First-principles data

As measured, AgI (P63mc) has a band gap of 2.8 eV. When β-silver iodide (cell and ions relaxed in r2SCAN+rVV10) is calculated with G0W0@PBE, the calculated band gap is 2.87 eV.

We ran r²SCAN on Ca8RhAu2 [C2/m] and found that its field gradient Vzz (Au) is 7.43 ×10²¹ V/m², its field gradient's asymmetry (Au) is 0.77, its quadrupole coupling size (Au) is 98.2 MHz and its highest NQR line (Au) is 53.7 MHz.